A neutral Au monovacancy in CuAuBa₂ (Amm2) (supercell of 24 atoms) was studied in r²SCAN, where its density of states within about 0.4 eV of the Fermi level equals 0.749 states/eV per atom.
GaFe₈Hf₃ (Cm) was studied in r²SCAN, where its density of states within about 0.4 eV of the Fermi level equals 0.605 states/eV per atom, its spin polarisation near the Fermi level equals -18.34 % and its largest spin moment on one atom equals 2.421 μB.
Neutral C on the N site (site 1 of 5) in NbTi₅CN₅ (P3m1) (supercell of 48 atoms) was studied in PBEsol (remark: doubtful: the k-mesh, or the interpolation on it, may be too coarse), where its density of states within about 0.4 eV of the Fermi level equals 0.358 states/eV per atom.
Within r²SCAN, N substituting for O (next to 2 Ti and 1 V) in VTi₂WO₈ (Cmmm) (on 1 of 16 sublattice sites) (remark: not the ground state) is found to have a density of states within about 0.4 eV of the Fermi level of 0.265 states/eV per atom, a spin polarisation near the Fermi level of 54.57 %, a net spin moment of the cell of 5 μB and a largest spin moment on one atom of 1.784 μB.
Zn substituting for Cu (site 2 of 2) in famatinite Cu₃SbS₄ (I4̄2m) (on 1 of 12 sublattice sites) was studied in r²SCAN, where its density of states within about 0.4 eV of the Fermi level equals 0.279 states/eV per atom.
ordered NbMo₀.₅W₀.₅Se₄ (Pmm2) was studied in GFN1-xTB (tight binding), where its density of states within about 0.4 eV of the Fermi level equals 0.600 states/eV per atom, its highest zone-centre vibration of the computed cell equals 279.3 cm⁻¹ and its energy of mixing from NbMoSe4 and NbWSe4 in the Pmma structure equals -1.091 meV/atom.
Co (Fm-3m) was studied in HSEsol, where its density of states within about 0.4 eV of the Fermi level equals 0.429 states/eV per atom, its spin polarisation near the Fermi level equals -65.30 % and its largest spin moment on one atom equals 2.004 μB. In experiments on Co (cubic close-packed (fcc), nanocrystalline, Fm-3m), the ordered moment is 1.8 μB (film, 21.6 nm, for Co, 300 K, SQUID magnetometry).
Within HSE06, a neutral In monovacancy (next to 1 Au, 1 Cu and 6 Sn) in Sn₃InCuAu (P3m1) (supercell of 36 atoms) is found to have a density of states within about 0.4 eV of the Fermi level of 0.348 states/eV per atom.
Pd₃Au₄Fe₂ (C2/m) was studied in PBEsol, where its density of states within about 0.4 eV of the Fermi level equals 0.776 states/eV per atom, its spin polarisation near the Fermi level equals -61.18 % and its largest spin moment on one atom equals 3.214 μB.
TiSc₈C₆ (P1) (distant pair) was studied in PBEsol, where its density of states within about 0.4 eV of the Fermi level equals 0.679 states/eV per atom and its interaction energy of the pair (negative for attraction) equals -0.046 eV.
Within GAM, Ta substituting for Mo (next to 5 S and 1 Se) in ordered MoVS₃.₅Se₀.₅ (P1) (on 1 of 4 sublattice sites) is found to have a density of states within about 0.4 eV of the Fermi level of 0.556 states/eV per atom, a spin polarisation near the Fermi level of -7.90 %, a net spin moment of the cell of 2.106 μB and a largest spin moment on one atom of 0.625 μB.
A neutral Mg monovacancy (site 3 of 3) in In₆Mg₆Sr (C2/m) (supercell of 26 atoms) was studied in TM, where its density of states within about 0.4 eV of the Fermi level equals 0.433 states/eV per atom.
A neutral Al monovacancy (next to 8 Al and 4 Mo) in Al₁₀CuNiMo₄ (Pmmm) (supercell of 32 atoms) was studied in PBEsol, where its density of states within about 0.4 eV of the Fermi level equals 0.633 states/eV per atom, its spin polarisation near the Fermi level equals -17.00 %, its net spin moment of the cell equals 2.613 μB and its largest spin moment on one atom equals 0.588 μB.
A neutral S monovacancy in WTaSSe₃ (P3̄m1) (supercell of 36 atoms) was studied in r²SCAN, where its density of states within about 0.4 eV of the Fermi level equals 0.355 states/eV per atom.
Within HISS, HgSnBi2 (Fm-3m) is found to have a density of states within about 0.4 eV of the Fermi level of 0.558 states/eV per atom.
Within r2SCAN+D4+SOC, I substituting for Br in ThBrCl (P21/m) (1 in 8) is found to have a density of states within about 0.4 eV of the Fermi level of 0.430 states/eV per atom.
Fe₂Na₂OSe₂ (I4/mmm) was studied in PBEsol, where its density of states within about 0.4 eV of the Fermi level equals 0.586 states/eV per atom, its spin polarisation near the Fermi level equals -39.73 % and its largest spin moment on one atom equals 3.119 μB. As measured, it has an ordered moment of 3 μB (powder, for Fe, 57Fe Mössbauer hyperfine field extrapolated to 0 K).
Bi substituting for Si in FeAg₂SiS₄ (Pc) (on 1 of 4 sublattice sites) was studied in PBEsol, where its density of states within about 0.4 eV of the Fermi level equals 0.370 states/eV per atom, its spin polarisation near the Fermi level equals -62.87 %, its net spin moment of the cell equals 16.99 μB and its largest spin moment on one atom equals 3.137 μB.
Within r²SCAN, a neutral Ga-on-Sn antisite (site 1 of 2) in Mg4GaSn3 (P4/mmm) (32-atom cell) (remark: doubtful) is found to have a density of states within about 0.4 eV of the Fermi level of 0.408 states/eV per atom.
Within HSE12, BiCu₆O₈ (Fm3̄m) is found to have a density of states within about 0.4 eV of the Fermi level of 0.386 states/eV per atom.
Within SOGGA11, Si substituting for Ga (site 5 of 5) in AlGa₅N₃As₃ (P3m1) (on 1 of 15 sublattice sites) is found to have a density of states within about 0.4 eV of the Fermi level of 0.157 states/eV per atom.
A neutral Zn vacancy (site 4 of 4) in Hf3CuZn8 (Cm) (36-atom cell) was studied in AM05, where its density of states within about 0.4 eV of the Fermi level equals 0.603 states/eV per atom.
Within HISS, a neutral Au monovacancy (next to 2 Ag and 10 Au) in Ag₂Au₇ (P3̄1m) (supercell of 27 atoms) (remark: doubtful) is found to have a density of states within about 0.4 eV of the Fermi level of 0.278 states/eV per atom.
H substituting for O in Bi₂O₂Te (bismuth oxytelluride) (I4/mmm) (25% H-doped) was studied in HISS (remark: doubtful: the average over energy may be far from the value at the Fermi level itself, and can even change the other way), where its density of states within about 0.4 eV of the Fermi level equals 0.297 states/eV per atom.
Neutral Ag on the Cu site (next to 6 Ag and 5 Cu) in Cu₄Ag₃ (P1) (supercell of 35 atoms) was studied in HSE06, where its density of states within about 0.4 eV of the Fermi level equals 0.227 states/eV per atom.
Within LDA, MoTa₂N₃ (P6̄m2) is found to have a density of states within about 0.4 eV of the Fermi level of 0.331 states/eV per atom.
Rh₃Ti (Pm3̄m) was studied in LDA, where its density of states within about 0.4 eV of the Fermi level equals 0.852 states/eV per atom.
Within HSE06, Pt substituting for Rh in NiRhCa₂Ge₂ (P4̄m2) (on 1 of 4 sublattice sites) is found to have a density of states within about 0.4 eV of the Fermi level of 0.605 states/eV per atom.
Within SG4, Ag substituting for Cu in InCu₂Mg (P6₃/mmc) (on 1 of 12 sublattice sites) is found to have a density of states within about 0.4 eV of the Fermi level of 0.286 states/eV per atom.
Within r²SCAN, a neutral Rh-on-Al antisite in RhPtAl2 (Cmmm) (32-atom cell) is found to have a density of states within about 0.4 eV of the Fermi level of 0.304 states/eV per atom.
ordered NbMo₀.₇₅W₀.₂₅B (Cm) was studied in PBEsol, where its density of states within about 0.4 eV of the Fermi level equals 0.367 states/eV per atom and its energy of mixing from NbMoB and NbWB in the Cmcm structure equals -0.679 meV/atom.
Cl substituting for S (site 2 of 2) in Sc₆Se₂S₃ (C2/m) (on 1 of 9 sublattice sites) was studied in optB88-vdW, where its density of states within about 0.4 eV of the Fermi level equals 0.613 states/eV per atom.